PET-OMat-S (machine-learned potential) run on SrCoO6Br [P312, trigonal] finished: minimum optical phonon frequency ω_min at the Γ point (imaginary modes negative) = 114.4 cm^-1
r2SCAN run on V2ZrTiN4 [Cmmm, orthorhombic] (remark: not the ground state; doubtful) finished: ρ_calc = 6.292 g/cm3, mean nearest-neighbour distance = 2.111 Å, lattice parameter a = 6.045 Å, cell parameter along the b axis = 8.579 Å, c-axis lattice parameter = 3.023 Å, average nearest-neighbor distance at the 6-coordinate V site = 2.141 Å
MS-B86bl run on WPd6Zn [P4/mmm, tetragonal] finished: E_form = -0.26 eV atom⁻¹
SevenNet-l3i5 (machine-learned potential) run on Al3N2Sb [P3m1, trigonal] (remark: doubtful: it relaxed to a cell whose proportions differ from the given one's by over 8%) finished: atomic volume = 15.1 Å³ per atom
GAM run on Ta3Mg [P4/mmm] finished: Debye temperature from elastic wave velocities = 316.6 K
MACE-MPA-0 (machine-learned potential) run on Cd3Zn3O2Te4 [Cm, monoclinic] finished: atomic volume = 26.6 Å³ per atom
LDA run on β-GaSe [P63/mmc], -0.75% uniaxial strain along [1-100] finished: strain energy per atom = 0.448 meV/atom, uniaxial tensile stress (negative in compression) = -0.696 GPa
PBEsol+DMFT run on iron mononitride [I4/mmm, tetragonal] finished: largest long-lived d-shell local moment in the paramagnetic state = 1.905 μB, largest instantaneous d-shell moment m_inst = 2.463 μB, quasiparticle mass renormalisation = 4.044
r2SCAN+rVV10 run on ScIn3GaN5 [R3m, rhombohedral] finished: m_e* = 0.13 m₀
PET-OMAD-S+D3(BJ) (machine-learned potential) run on In5GaSe3S3 [P3m1, trigonal], +2.25% equibiaxial strain in (0001), other strain components zero (remark: without LO-TO splitting) finished: maximum zone-center phonon frequency (no LO-TO splitting) = 274 cm^-1
PBEsol run on HfNbP2 [R3m, rhombohedral] finished: minimum optical phonon frequency ω_min at the Γ point (imaginary modes negative) = 149.4 cm^-1, basal-plane resistivity due to electron-phonon scattering at 300 K = 41.04 μΩ-cm, c-axis resistivity due to electron-phonon scattering at 300 K = 32.82 μΩ-cm, e-ph coupling constant = 0.607, electronic mean free path at T = 300 K = 3.664 nm
TM run on Cs2Li4Br5Cl [I-42m] finished: atomic volume = 27.9 Å³ per atom
PBEsol run on Pt3Pd [Pm-3m, cubic] finished: E_form = -0.03 eV atom⁻¹
HSE06 run on BaNi3Li2 [P6/mmm], on the lattice of BaNi3Zn2 finished: calculated electronic band gap = 0.00 eV
optB88-vdW run on ZrPt2S2Te4 [P3m1], +2.25% biaxial strain in the (0001) plane finished: atomic volume = 25.9 Å³ per atom
PBEsol run on Sc4HfTiIn6 [I4/mmm, tetragonal], +2.25% (001) biaxial strain finished: minimum optical phonon frequency ω_min at the Γ point (imaginary modes negative) = 67.79 cm^-1
PET-MAD-S 1.6 (machine-learned potential) run on LaPdSi [P-6m2, hexagonal], uniaxial strain ∥ [1-100]: +2.4% finished: strain energy per atom = 2.858 meV/atom, uniaxial tensile stress (negative in compression) = 1.752 GPa
MS1 run on NiAu2In4 [R-3m] (remark: doubtful: it includes the strain energy of another functional's geometry) finished: E_form = -0.23 eV atom⁻¹
MACE-MPA-0 (machine-learned potential) run on ZrNiCuSi2 [I-4m2, tetragonal] finished: bulk modulus K = 147 GPa
r2SCAN+D3(BJ) run on AlSbSiSe [P3m1, trigonal] finished: hole effective mass m_h* harmonically averaged over directions = 0.372 m₀
SOGGA run on NbSi [Cmcm, orthorhombic] finished: E_form = -0.72 eV atom⁻¹
PBEsol run on TiNbMoPt [F-43m, cubic], with the lattice vectors of TiNbMoCo (remark: without LO-TO splitting) finished: maximum zone-center phonon frequency (no LO-TO splitting) = 263 cm^-1
HSEsol run on Zn3SiAl [P63mc, hexagonal], with the lattice vectors of Zn3GaAl (remark: doubtful: the k-mesh, or the interpolation on it, may be too coarse) finished: mean density of states in a window of roughly ±0.2 eV centred on E_F = 0.333 states/eV per atom
PBEsol run on MgZr4InC2 [P-6m2, hexagonal] finished: atomic volume = 18.3 Å³ per atom
PBEsol run on In3Al2AsSb4 [R3m, rhombohedral], -2% (10-10) biaxial strain finished: ε_⊥ (normal to the (10-10) plane) = 1.625 %
PET-MAD-S 1.6 (machine-learned potential) run on B1 sodium fluoride finished: atomic volume = 12.1 Å³ per atom [lab value: volume = 12.49 Å³/atom (341 K, diffraction)]
HSE06 run on NbPt6Ga [P4/mmm, tetragonal] finished: calculated electronic band gap = 0.00 eV
HSE06 run on HfTiNS [P63mc, hexagonal] finished: minimum optical phonon frequency ω_min at the Γ point (imaginary modes negative) = 86.97 cm^-1
LDA run on InAl3N3P [Amm2, orthorhombic], with the lattice vectors of GaAl3N3P finished: mean density of states in a window of roughly ±0.2 eV centred on E_F = 0.094 states/eV per atom
PET-OMat-S (machine-learned potential) run on Zr5Co [P4/mmm, tetragonal] finished: Voigt–Reuss–Hill shear modulus = 29.74 GPa, isotropic Young's modulus in the Voigt–Reuss–Hill (VRH) scheme = 80.77 GPa, elastic stiffness c11 = 150.9 GPa, elastic stiffness c12 = 63.77 GPa, elastic stiffness c13 = 77.86 GPa, elastic stiffness c33 = 114.6 GPa
TM run on Cu2SiS3 [Imm2] (remark: doubtful) finished: hole effective mass m_h* harmonically averaged over directions = 1.212 m₀
PBEsol+U run on GdNi2B2C [I4/mmm] finished: mean density of states in a window of roughly ±0.2 eV centred on E_F = 0.431 states/eV per atom, spin polarization near E_F = 3.90 %, max. atomic spin moment m_s = 6.885 μB